Pd2SiS6 [C2/m] by DFT-PBEsol → me* 0.78 mₑ
FeGe2SeTe2 [Immm, orthorhombic] by PET-OMat-S (machine-learned potential) (remark: not the ground state) → Hill-averaged shear modulus GH 29.12 GPa, Hill-averaged Young's modulus 73.38 GPa, Hill-averaged Poisson ratio 0.260, polycrystalline longitudinal elastic wave velocity vl 3.809 km/s, aggregate shear-wave velocity VS 2.169 km/s, elastic Debye temperature θD 249.1 K
Al4As3N [Pm-3m, cubic], in the unit cell of Ga4As3N by hybrid DFT (HSE06) → calculated band gap 0.00 eV
Ga3In3NP4As [P1, triclinic], (010) biaxial strain, ε = +0.75% by DFT (r2SCAN) → atomic volume 21.6 Å^3/atom
Ga5P2As2Sb [R3m] by HSEsol → calculated band gap 0.49 eV
TlLiKSb [R3m, rhombohedral] by CAM-B3LYP → calculated min. direct gap 3.084 eV
21R-SiC [R3m], at 2 GPa by DFT (r2SCAN) → atomic volume 10.2 Å^3/atom [experiment: SiC (P3m1) at ambient pressure: volume 10.35 Å³/atom (diffraction)]
PoSe2 [R-3m], +3% uniaxial strain along [1-100] by rev-vdW-DF2 → energy relative to the unstrained structure 4.417 meV/atom, longitudinal stress in uniaxial tension (+) or compression (−) 1.639 GPa
MgVO3 [Cmcm] by DFT (r2SCAN) → largest atomic spin magnetic moment 1.025 Bohr magnetons
CaZrSeO6 [P312] by BEEF-vdW → calculated min. direct gap 2.064 eV
Ti2SnSrO6 [R3, rhombohedral], P = 4 GPa by DFT-PBEsol → atomic volume 13.2 Å^3/atom
V2CuSi2 [P4/mbm, tetragonal] by DFT (LDA) → density of states within about 0.2 eV of the Fermi energy 1.090 states/eV per atom
In3Au2Sb5 [C2/m] by DFT-PBEsol → calculated band gap 0.00 eV
SnInNiPd [P4mm, tetragonal], uniaxial [001] strain of -1.2% by PET-MAD-S 1.6 (machine-learned potential) → atomic volume 17.5 Å^3/atom
Ga2Se2Te [I4_1md, tetragonal], +1.5% (001) biaxial strain, out-of-plane dimension fixed by r2SCANh → calculated min. direct gap 2.671 eV
NbScCaRaO6 [F-43m, cubic] by MVS (remark: doubtful) → directionally averaged hole effective mass (harmonic mean) 1.444 mₑ
ZnGaCuPt [F-43m, cubic], in the unit cell of PtCuGaAl by vdW-DF2 → density of states within about 0.2 eV of the Fermi energy 0.282 states/eV per atom, mean Fermi speed 11.26 10⁵ m/s
Ta3CaN [Cmcm] by MACE-MPA-0 (machine-learned potential) → Hill-averaged shear modulus GH 37.12 GPa, Hill-averaged Young's modulus 101.6 GPa, Hill-averaged Poisson ratio 0.368, polycrystalline longitudinal elastic wave velocity vl 3.893 km/s, aggregate shear-wave velocity VS 1.777 km/s, elastic Debye temperature θD 232.5 K
Ni3RhPt2 [P3m1] by DFT-PBEsol → E_f 0.10 eV atom⁻¹
InBa2Te4 [P2_1/m, monoclinic], (001) biaxial strain, ε = +1% by DFT-PBEsol → atomic volume 36.9 Å^3/atom
CH3N3O2Se [P-1, triclinic], P = 2 GPa by r2SCAN+D3(BJ) → longest N–X distance (X = first-shell neighbor) 1.229 Å, volume change -9.045 %
Ag2InBr5 [Cmcm] by SOGGA → calculated min. direct gap 1.102 eV
Al4Ni3Ru [P4/mmm, tetragonal] by rev-vdW-DF2 → density of states within about 0.2 eV of the Fermi energy 0.374 states/eV per atom
SnPt2SSe5 [P3m1], +3% biaxial strain in the (0001) plane, other dimensions held by rev-vdW-DF2 → density of states within about 0.2 eV of the Fermi energy 0.177 states/eV per atom, energy relative to the unstrained structure 22.24 meV/atom, mean biaxial stress (tension positive) 5.126 GPa